Calculated properties

PBE gives an isolated sheet of ordered WSe₁.₅Te₀.₅ (biaxial strain ε∥ = -1%) a strain energy of 2.946 meV per atom and a mean in-plane 2D stress (positive = tensile) of -1.362 N/m. MACE-MPA-0 (machine-learned potential) predicts that Fe₃PdPt₃Ni₅ in Pmmm has a V/N of 13.0 Å³/atom. SevenNet-l3i5 (machine-learned potential) predicts that Ag₂PdSn in Pm (+2% (001) biaxial strain, out-of-plane dimension fixed) has a strain energy of 8.500 meV per atom and an average in-plane stress (tensile positive) of 3.473 GPa. optB86b-vdW gives Sn₂CGe in P6₃mc a calculated Eg of 0.00 eV. HSE06 predicts that HfSi₃O₈ in C2 has a calculated minimum direct energy gap of 6.886 eV. PBE+rVV10L predicts that ordered W₀.₅Mo₀.₅SeTe in P6̄m2 has a conduction-band effective mass of 0.47 m0. PBEsol predicts that Sr₂MnMoO₆ in Fm3̄m (at a pressure of 4.5 GPa) (remark: doubtful) has a mean density of states in a window of roughly ±0.2 eV centred on EF of 0.305 states/eV per atom, a spin polarization near EF of -35.79 % and a highest spin magnetic moment among all atomic sites of 2.427 μ_B. When Sr2MnMoO6 (P21/c) at ambient pressure is measured, the ordered moment is 4.17 μB (for Mn, 1.8 K, neutron powder diffraction). HSE06@PBE gives Ga5Al3N8 in P3m1 (+1% uniaxial strain along [1-100]) a calculated minimum direct energy gap of 3.716 eV. PBE predicts that Li₂Br₃ in R3̄c has a calculated Eg of 0.00 eV. PW91 gives Ag2NiSn in Pm a mean density of states in a window of roughly ±0.2 eV centred on EF of 0.491 states/eV per atom. PBE+D3(BJ) predicts that SnSSe in P6₃mc has a calculated minimum direct energy gap of 0.911 eV. LDA gives α-NiS in P6₃/mmc ((112̄0) biaxial strain, ε = +2.4%) a calculated Eg of 0.00 eV. As measured, unstrained NiS (hexagonal NiAs-type, low-temperature phase, P63/mmc) has a band gap of 0.15 eV (single crystal, optical reflectivity).